DFT results

cesium chromium trichloride (CsCrCl₃) (space group #15) by PBE → mean atomic volume 30 Å³ per atom [observed: CsCrCl3 (P63mc): volume 28.38 Å³/atom (diffraction)]
CsOsO₃ (space group #194) by r2SCAN → mean atomic volume 18 Å³ per atom